scandium chromite (Pnma) by r2SCAN+U => largest local spin moment inside an integration sphere 2.36 μB, splitting between spin-up and spin-down bands averaged over the top 1 eV of filled states 0.022 eV, avg. spin splitting (CBM to CBM + 1 eV) 0.046 eV, relative energy of the lowest-lying non-altermagnetic spin structure (lowest altermagnet taken as zero) 1.7 meV per magnetic atom; vs experiment: ordered moment 2.7 μB (for Cr, at 1.5 K, by neutron diffraction, on a powder)
Mn₃WHf₂ (R3̄m) by DFT (r2SCAN) => bulk modulus K 172 GPa
AuCaF₆ (P1̄) by hybrid DFT (HSE06) => calculated direct band gap 2.52 eV, calculated band gap including spin-orbit coupling 2.43 eV
WV₂TlO₈ (C2/m) by r2SCAN+U => net magnetization 0.08 μB/atom
Pt₂PdLaSi₂ (P3̄m1) by DFT (r2SCAN) => cell volume per atom 18.1 Å³ per atom
kieserite-type MnSeO₄·H₂O by hybrid DFT (HSE06) => calculated direct band gap 3.94 eV
KRb₂BP₂ (C2/c) by hybrid DFT (HSE06) => calculated energy band gap 2.36 eV
PtTe (Cmcm) by DFT (r2SCAN) => real part ε1 of the complex permittivity for 633 nm light -5.9, absorptive part ε2 of the complex permittivity for 633 nm light 13